{"compound": "LaPO4", "space_group": "P21/c", "method": "revTPSS", "bulk modulus B_0 [GPa]": 110, "experimental value": "bulk modulus 117 GPa (polycrystal)"}
{"compound": "cubic BAs", "space_group": "F-43m", "method": "LDA", "Γ-point TO mode frequency [cm⁻¹]": 701, "experimental value": "zone-centre TO phonon 704 cm⁻¹ (zincblende, 11B-dominated mode in natural-isotope BAs, no LO-TO splitting observed, Raman spectroscopy)"}
{"compound": "SnGa4Ba4Se12", "space_group": "P-421c", "method": "GGA-PBEsol", "E_f [eV atom⁻¹]": -1.17}
{"compound": "Ruddlesden-Popper ZrBa2S4", "method": "HSEsol", "volume per atom [Å³ per atom]": 27.1}
{"compound": "Sn2RbBr5", "space_group": "I4/mcm", "method": "PBE0", "a-axis lattice constant [angstrom]": 8.532, "c [angstrom]": 15.313, "experimental value": "a = 8.433, c = 14.735 Å (tetragonal, (NH4)Pb2Br5 type, 295 K, neutron powder diffraction)"}
{"compound": "α-BeH2", "space_group": "Ibam", "method": "HSE", "a-axis lattice constant [angstrom]": 4.117, "unit-cell parameter b [angstrom]": 8.925, "c [angstrom]": 7.618, "experimental value": "a = 4.16, b = 9.082, c = 7.707 Å (diffraction, on the paper's own axes)"}
{"compound": "Hg3Tl2Te4", "space_group": "C2/c", "method": "r²SCAN", "volume per atom [Å³ per atom]": 34.1, "experimental value": "volume 31.42 Å³/atom (293 K, diffraction)"}
{"compound": "tin selenohypodiphosphate", "space_group": "P21/c", "method": "optB86b-vdW", "a-axis lattice constant [angstrom]": 6.916, "unit-cell parameter b [angstrom]": 7.666, "c [angstrom]": 11.643, "crystallographic angle β [°]": 124.64, "experimental value": "a = 6.81, b = 7.679, c = 11.706 Å (diffraction structure determination, on the paper's own axes)"}
{"compound": "rock-salt potassium fluoride", "method": "optB88-vdW", "Γ-point TO mode frequency [cm⁻¹]": 197, "experimental value": "zone-centre TO phonon 190 cm⁻¹ (cubic)"}
{"compound": "B1 barium monoxide", "method": "LDA", "stiffness matrix element C33 [GPa]": 153, "stiffness matrix element C44 [GPa]": 33.9, "stiffness matrix element C66 [GPa]": 33.9, "experimental value": "C44 34.4 GPa (rocksalt)"}
{"compound": "γ-titanium aluminide", "method": "vdW-DF2", "m_spin(Ti) [μB]": 0.00}
{"compound": "K4GeP4S12", "space_group": "C2/c", "method": "optB88-vdW", "volume per atom [Å³ per atom]": 25.5, "experimental value": "volume 25.91 Å³/atom (293 K, diffraction)"}
{"compound": "A15 PbNb3", "method": "GGA-PBEsol", "a-axis lattice constant [angstrom]": 5.307, "experimental value": "a = 5.27 Å (diffraction)"}
{"compound": "B3 beryllium telluride", "method": "r2SCAN+D4", "stiffness matrix element C33 [GPa]": 103, "stiffness matrix element C44 [GPa]": 53.4, "stiffness matrix element C66 [GPa]": 53.4}
{"compound": "BiCu3S3", "space_group": "P212121", "method": "GGA-PBE", "volume per atom [Å³ per atom]": 19.8, "experimental value": "volume 19.26 Å³/atom (diffraction)"}
{"compound": "chalcopyrite AgAlSe2", "space_group": "I-42d", "method": "HSE", "calculated smallest direct gap [eV]": 2.30, "experimental value": "band gap 2.55 eV (chalcopyrite)"}
{"compound": "hcp lutetium", "method": "BLYP", "stiffness matrix element C33 [GPa]": 89.2, "stiffness matrix element C44 [GPa]": 28.9, "stiffness matrix element C66 [GPa]": 29.1, "experimental value": "C33 80.86 GPa (hcp, single crystal, 300 K, adiabatic), C44 26.79 GPa (hcp, single crystal, 300 K, adiabatic), C66 29.12 GPa (hcp, single crystal, 77.2 K)"}
{"compound": "K3Nb2AsSe11", "space_group": "Cc", "method": "B3LYP", "remark": "it relaxed far from the starting structure", "volume per atom [Å³ per atom]": 32.4, "experimental value": "volume 27.76 Å³/atom (diffraction)"}
{"compound": "filled skutterudite Fe4PrP12", "method": "r2SCAN+rVV10", "stiffness matrix element C33 [GPa]": 355, "stiffness matrix element C44 [GPa]": 126, "stiffness matrix element C66 [GPa]": 126}
{"compound": "tetragonal strontium molybdate", "method": "r²SCAN", "longitudinal sound velocity [km s⁻¹]": 5.08, "transverse elastic wave velocity [km s⁻¹]": 2.76, "Debye characteristic temperature [K]": 373, "experimental value": "longitudinal speed of sound 5.106 km/s (298 K, Hill average from single-crystal elastic constants, ultrasonic pulse), transverse speed of sound 2.83 km/s (298 K, Hill average from single-crystal elastic constants, ultrasonic pulse), Debye temperature 252 K (scheelite, from elastic constants)"}
{"compound": "cesium iodate", "space_group": "R3m", "method": "r²SCAN", "a-axis lattice constant [angstrom]": 6.629, "c [angstrom]": 8.114, "experimental value": "a = 6.605 Å"}
{"compound": "parascandolaite (potassium magnesium trifluoride)", "method": "HSE", "remark": "the highest of several", "wavenumber of the LO mode at the zone centre [cm⁻¹]": 545}
{"compound": "beta-CdTeO3", "space_group": "Pnma", "method": "HSEsol", "calculated energy band gap [eV]": 3.82, "experimental value": "CdTeO3 (phase not stated): band gap 3.9 eV (direct)"}
{"compound": "neodymium orthophosphate", "space_group": "P21/c", "method": "r2SCAN+D3", "E_f [eV atom⁻¹]": -3.30, "experimental value": "formation enthalpy -1965 kJ/mol (monazite, powder, 298.15 K, high temperature drop solution calorimetry)"}
{"compound": "Cr2(SO4)3", "space_group": "R-3", "method": "optB88-vdW", "calculated energy band gap [eV]": 1.94}
{"compound": "cadmoindite (cadmium indium sulfide)", "method": "revTPSS", "a-axis lattice constant [angstrom]": 10.934, "experimental value": "a = 10.82 Å"}
{"compound": "wurtzite aluminum nitride", "method": "MS2", "volume per atom [Å³ per atom]": 10.4, "experimental value": "volume 10.43 Å³/atom (diffraction)"}
{"compound": "Tl2TeBr6", "space_group": "P4/mnc", "method": "HSEsol", "volume per atom [Å³ per atom]": 32.4, "experimental value": "volume 33.10 Å³/atom (diffraction)"}
{"compound": "Fe2SiO4", "space_group": "Pnma", "method": "r²SCAN", "G (polycrystalline average) [GPa]": 47.4, "Young's modulus of a randomly oriented polycrystal [GPa]": 128, "aggregate Poisson's ratio": 0.348, "stiffness matrix element C11 [GPa]": 164, "stiffness matrix element C12 [GPa]": 95.9, "stiffness matrix element C13 [GPa]": 106, "experimental value": "shear modulus 50.7 GPa (295 K, Voigt-Reuss-Hill average of measured elastic constants), Young's modulus 141 GPa (296 K, from the bulk modulus and Poisson's ratio measured by Chung), Poisson's ratio 0.336 (300 K, isotropic, derived from measured elastic moduli)"}
{"compound": "Ba3V4O13", "space_group": "C2/c", "method": "r²SCAN", "remark": "of the electrons alone, at long wavelengths", "optical index n": 1.82, "double refraction": 0.0542}
{"compound": "Cs2In2(Te4O10)(TeO3)2", "space_group": "P-1", "method": "r²SCAN", "E_f [eV atom⁻¹]": -1.41}
{"compound": "yttrium gallium garnet", "space_group": "Ia-3d", "system": "on the r2SCAN structure", "method": "LC-ωPBE", "calculated energy band gap [eV]": 10.82, "experimental value": "optical gap 5.93 eV (8 K, host exciton peak)"}